{"formula": "orthorhombic ordered Zr0.25Ti0.75N", "sg": "No. 65", "case": "ε_[100] = +3%, uniaxial", "xc": "r2SCAN meta-GGA", "volume [Å³/atom]": 10.4}
{"formula": "orthorhombic TaScB4", "sg": "No. 47", "xc": "optB88-vdW", "remark": "doubtful: it includes the strain energy of another functional's geometry", "formation energy [eV/atom]": -0.94}
{"formula": "monoclinic SrC2N2Se2", "sg": "No. 15", "xc": "GGA-PBEsol", "remark": "doubtful", "hole mass (harmonic mean over directions) [m_e]": 1.633}
{"formula": "orthorhombic Ag2Mg", "sg": "No. 63", "xc": "optB88-vdW", "density of states within about 0.2 eV of the Fermi level [states/eV per atom]": 0.322, "energy relative to the C2/m structure [meV/atom]": -49.93}
{"formula": "delafossite CuInO2", "sg": "R-3m", "case": "+1.6% biaxial strain in the (11-20) plane", "measured": "unstrained CuInO2 (3-layer polytype, R-3m): highest zone-centre phonon 678 cm⁻¹ (powder, Raman)", "xc": "GGA-PBEsol", "remark": "without LO-TO splitting", "highest zone-center phonon [cm-1]": 628}
{"formula": "rhombohedral ordered Mg0.5Cd0.5SnO3", "sg": "No. 146", "case": "biaxially strained by +2% in the (0001) plane", "xc": "GGA-PBEsol", "energy relative to the unstrained cell [meV/atom]": 9.412, "mean in-plane stress, positive in tension [GPa]": 6.348}
{"formula": "rhombohedral AlVO3", "sg": "No. 155", "xc": "MACE-MPA-0 (machine-learned potential)", "remark": "without LO-TO splitting", "highest zone-center phonon [cm-1]": 705}
{"formula": "orthorhombic GaZnNi2", "sg": "No. 25", "xc": "GGA-PBE", "density of states within about 0.4 eV of the Fermi level [states/eV per atom]": 0.517}